C18H12 (C2/c): theory against experiment

Volume
- lab: 9.49 Å³/atom (125 K, diffraction)
- calculated, DFT (LDA): 8.633 Å³/atom
- calculated, PET-OMAD-S+D3(BJ) (machine-learned potential): 8.897 Å³/atom
- calculated, r²SCAN+D3(BJ): 9.175 Å³/atom
- calculated, rVV10: 9.236 Å³/atom
- calculated, r²SCAN+rVV10: 9.15 Å³/atom
- calculated, HSE06+D3: 9.495 Å³/atom
- calculated, PET-MAD-S 1.6+D3(BJ) (machine-learned potential): 9.365 Å³/atom

Band gap
- lab: 3.3 eV (optical gap, 20 K, transmission EELS)
- calculated, DFT (r2SCAN): 2.54 eV
- calculated, r²SCAN+rVV10: 2.53 eV
- calculated, SCAN+rVV10: 2.63 eV
- calculated, rVV10: 2.28 eV
- calculated, SCC-DFTB+LJ (tight binding): 2.93 eV
- calculated, SOGGA11-X: 4.63 eV
- calculated, GW (G₀W₀@r²SCAN): 4.15 eV
- calculated, r²SCAN+D3(BJ): 2.53 eV
- calculated, hybrid DFT (HSE06): 3.10 eV
- calculated, DFT (LDA): 2.32 eV
- calculated, HSE06+D3: 3.22 eV
- calculated, HISS: 3.43 eV
- calculated, MGGAC: 2.72 eV

Formation energy
- lab: 145 kJ/mol, or 0.0502 eV/atom (formation enthalpy, 298.15 K, combustion calorimetry)
- calculated, rVV10: -0.096 eV/atom
- calculated, r²SCAN+D3(BJ): -0.055 eV/atom
- calculated, r²SCAN+rVV10: 0.007 eV/atom
- calculated, PET-MAD-S 1.6+D3(BJ) (machine-learned potential): -0.02 eV/atom